DFT results

Within GGA-PBE, the (311) surface plane of Cu (copper) (10.8 Å film) (remark: doubtful: it includes the strain energy of another functional's geometry) is found to have a specific surface energy of 1.72 J m-2. When Cu (fcc, Fm-3m) is measured, the mean surface energy is 1.75 J/m². Within GGA-PBE, TiMo intermetallic (space group Cmmm, no. 65) is found to have a DOS near EF (about ±0.2 eV) of 1.234 states/eV per atom and a mean Fermi speed of 4.331 10⁵ m/s. The (010) surface plane of InSb (indium monoantimonide) (space group Pmmn, no. 59) (12.2 Å film) was studied in r²SCAN+D3(BJ) (remark: doubtful: it includes the strain energy of another functional's geometry), where its specific surface energy equals 0.45 J m-2. Within GGA-PBE, a 1H-CaAlSi(11-20) slab (space group P-6m2, no. 187) (16.8 Å film) is found to have a specific surface energy of 0.95 J m-2. Within GGA-PBE, aluminum substituting for gallium in A15 vanadium-gallium (space group Pm-3n, no. 223) (1 in 8) (remark: doubtful) is found to have a DOS near EF (about ±0.4 eV) of 1.461 states/eV per atom, a spin polarization near EF of -6.07 % and a total spin magnetic moment of the cell of 5.723 Bohr magnetons. BaSr2CdGe4Si (space group Cm, no. 8) was studied in PET-MAD-S 1.6 (machine-learned potential), where its mean atomic volume equals 26.0 Å^3/atom. Within GGA-PBEsol, Cd4Mg3ZnTe8 (space group I-4m2) is found to have a mass per unit volume of 5.085 g/cm3, an average nearest-neighbor distance of 2.739 Å, a lattice constant a of 9.077 Å, a unit cell dimension c of 12.75 Å, a mean Zn–neighbor distance (4 nearest neighbors) of 2.664 Å and a mean Mg–neighbor distance (4 nearest neighbors) of 2.775 Å. Arsenic substituting for germanium in ordered Sn0.25Si0.25Ge0.5 (space group I-42d, no. 122) (1 in 16) was studied in LDA, where its calculated HOMO-LUMO gap equals 0.000 eV. Within HSEsol, ordered AlP0.5As0.5 (space group Pmn21, no. 31) is found to have a calculated energy band gap of 1.98 eV. Within GGA-PBEsol, the (0001) surface of CaMg2Sb2 (space group P-3m1) (14.9 Å film) is found to have a specific surface energy of 0.59 J m-2. A two-dimensional (2D) nanosheet of 2H-tantalum disulphide (space group P63/mmc, no. 194) (4 layers) was studied in rev-vdW-DF2, where its cleaving energy equals 0.44 J m-2. Within optB86b-vdW, the (100) surface plane of cobalt hafnium silicide Co2HfSi2 (space group I4/mmm, no. 139) (9.3 Å film) (remark: doubtful: it includes the strain energy of another functional's geometry) is found to have a specific surface energy of 2.89 J m-2. Within PET-OMat-S (machine-learned potential), Mn5Pt3Ni4 intermetallic (space group Pm, no. 6) (remark: not the ground state) is found to have a bulk elastic modulus of 127 GPa. Within LDA, a two-dimensional (2D) nanosheet of ordered MoS0.5Se1.5 (space group Cm, no. 8) (1 layer) (remark: doubtful: it includes the strain energy of another functional's geometry) is found to have a formation energy of -0.78 eV/atom. zinc-blende GaN (space group F-43m) was studied in r²SCAN, where its mean atomic volume equals 11.4 Å^3/atom. As measured, GaN (P63mc) has a volume of 11.52 Å³/atom (diffraction). Within GGA-PBE, zinc substituting for aluminum (site 2 of 4) in Al7P3As4 (space group C2, no. 5) (1 in 14) is found to have a substitution energy of 1.41 eV.